DFT results

fcc titanium
functional: DFT-PBE
volume per atom: 17.4 Å3/atom
expt.: Ti (P63/mmc): volume 17.66 Å³/atom (diffraction)

ZrSnS4 (P2/m)
functional: r²SCAN+rVV10
volume per atom: 23.1 Å3/atom

In2Al2P2SbAs (Pm)
functional: DFT-PBEsol
volume per atom: 25.6 Å3/atom

Ga6As5N (P31m, #157)
functional: DFT-PBEsol
volume per atom: 20.3 Å3/atom

Mo3CrN4 (P-6m2)
functional: SevenNet-l3i5 (machine-learned potential)
volume per atom: 9.8 Å3/atom

L12 PtNi3
functional: EAM (force field)
volume per atom: 11.4 Å3/atom

Si2GeC (P-4m2, #115)
functional: revPBE
volume per atom: 15.7 Å3/atom

stannic selenide (Fd-3m, #227)
functional: DFT-PBE
volume per atom: 28.2 Å3/atom
expt.: SnSe2 (P-3m1): volume 25.74 Å³/atom (diffraction)

ordered AlAs0.75Sb0.25 (Pm, #6)
functional: GFN1-xTB (tight binding)
volume per atom: 22.5 Å3/atom

In4Al2PAs5 (Cm, #8)
functional: DFT-PBEsol
volume per atom: 25.8 Å3/atom

BiSbSeTe2 (C2/m, #12)
functional: r²SCAN+D3(BJ)
volume per atom: 32.0 Å3/atom

ordered PbTe0.75Se0.25 (Pmmm, #47)
functional: DFT-PBEsol
volume per atom: 32.2 Å3/atom

Na2TaVO6 (R3, #146)
functional: PBE+U
volume per atom: 11.6 Å3/atom

ordered Mg0.25Zn0.75O (Pm, #6)
functional: DFT-PBEsol
volume per atom: 11.8 Å3/atom

ordered AlP0.75As0.25 (Amm2, #38)
functional: MACE-MPA-0 (machine-learned potential)
volume per atom: 21.3 Å3/atom

Ta2WMo2 (Fmmm, #69)
functional: EAM (force field)
volume per atom: 16.5 Å3/atom

Si3Ge2Sn (P3m1, #156)
functional: SevenNet-0 (machine-learned potential)
volume per atom: 23.5 Å3/atom

ordered Sn0.25Si0.25Ge0.5 (P-4m2, #115)
functional: GFN1-xTB (tight binding)
volume per atom: 25.2 Å3/atom

Hf3ZrV2Re6 (P3m1, #156)
functional: DFT-PBE
volume per atom: 17.1 Å3/atom

ordered Na0.75Li0.25S (P-6m2, #187)
functional: DFT-PBEsol
volume per atom: 20.5 Å3/atom

PbCdSeTe (R3m, #160)
functional: PET-MAD-S 1.6 (machine-learned potential)
volume per atom: 28.7 Å3/atom

L10 PdAu (P4/mmm, #123)
functional: EAM (force field)
volume per atom: 15.8 Å3/atom

LaCuAl3 (I4mm, #107)
functional: DFT-PBE
volume per atom: 19.8 Å3/atom

CuAg3Cl4 (P-43m, #215)
functional: DFT-PBEsol
volume per atom: 23.6 Å3/atom